tetragonal K₄OBrI (space group I4mm) by DFT (PBEsol) => calculated VBM–CBM gap 1.17 eV
tetragonal GaLaLi₂O₄ (space group I-42m), cell parameters taken from Li₂LaAlO₄ by hybrid DFT (HSE06) => calculated VBM–CBM gap 6.16 eV
rhombohedral Hf₂CS (space group R3m) by hybrid DFT (HSE06) => calculated VBM–CBM gap 0.00 eV
orthorhombic RhAsSe (space group Pca2₁) by DD-RSH-CAM+SOC => calculated VBM–CBM gap 1.27 eV
orthorhombic IrAgNiCo (space group Pmm2) by r²SCAN+rVV10 => calculated VBM–CBM gap 0.00 eV
triclinic CsSiS₃ (space group P-1), cell parameters taken from CsSiSe₃ by DFT (PBEsol) => calculated VBM–CBM gap 2.32 eV
MgCdSn2P2As2 (space group P1) by DFT (LDA) => calculated VBM–CBM gap 0.45 eV
trigonal Nb₂HfS₆ (space group P-31m) by HSE06+D3(BJ) => calculated VBM–CBM gap 0.00 eV
MgCdS2 (space group P4/mmm) by HSEsol => calculated VBM–CBM gap 1.08 eV
WC-type molybdenum mononitride, [11-20]–[0001] shear strain: +3.6% by hybrid DFT (HSE06) => calculated VBM–CBM gap 0.00 eV; vs observed: unstrained MoN (phase not stated): band gap = 0 eV (a metal, no gap)
trigonal Ga₃In₃P₄Sb₂ (space group P3m1), cell parameters taken from In₃Ga₃As₄Sb₂ by hybrid DFT (HSE06) => calculated VBM–CBM gap 0.00 eV
trigonal TaTiLaO₆ (space group P-31c) by evGW@r²SCAN => calculated VBM–CBM gap 6.59 eV
hexagonal diindium trioxide (space group P6₃/mmc) by DFT (PBEsol) => calculated VBM–CBM gap 0.65 eV; vs observed: In2O3 (bixbyite): band gap = 2.9 eV (direct, dipole-forbidden)
orthorhombic Mg₂BaSb₂ (space group Fddd) by DFT (LDA) => calculated VBM–CBM gap 0.30 eV
orthorhombic Sn₂Cs₂Cl₅I (space group Amm2) by hybrid DFT (HSE06) => calculated VBM–CBM gap 1.94 eV
hexagonal SrBaAs₂ (space group P-6m2), cell parameters taken from BaCaAs₂ by DFT (r2SCAN) => calculated VBM–CBM gap 0.21 eV
orthorhombic AlGaBP₃ (space group Imm2), cell parameters taken from GaAlBAs₃ by HSEsol => calculated VBM–CBM gap 1.67 eV
zinc-blende CdTe (space group F-43m), -2% biaxial strain in the (111) plane by DFT (PBEsol) => calculated VBM–CBM gap 0.63 eV; vs observed: unstrained CdTe (F-43m): band gap = 1.44 eV
tetragonal Al₂InP₃ (space group I-4m2), +2% uniaxial strain parallel to [001] by hybrid DFT (HSE06) => calculated VBM–CBM gap 2.18 eV
tetragonal Sc₂ZnGeN₄ (space group I-4) by vdW-DF3-opt1 => calculated VBM–CBM gap 2.71 eV
rhombohedral SnPbSSe (space group R3m), (0001)-plane biaxial strain: +0.8% by hybrid DFT (HSE06) => calculated VBM–CBM gap 0.19 eV
orthorhombic Ga₅PAs₄ (space group Imm2), cell parameters taken from In₅PAs₄ by hybrid DFT (HSE06) => calculated VBM–CBM gap 0.00 eV; vs observed: unstrained Ga5PAs4 (alloy, F-43m): band gap = 1.62 eV (300 K)
Rb2Ag2SeTe (space group P-6m2), on the lattice of K2Ag2SeTe by r²SCAN0 => calculated VBM–CBM gap 1.88 eV
monoclinic GaCd₂AgSeS₃ (space group Cm) by HISS => calculated VBM–CBM gap 2.39 eV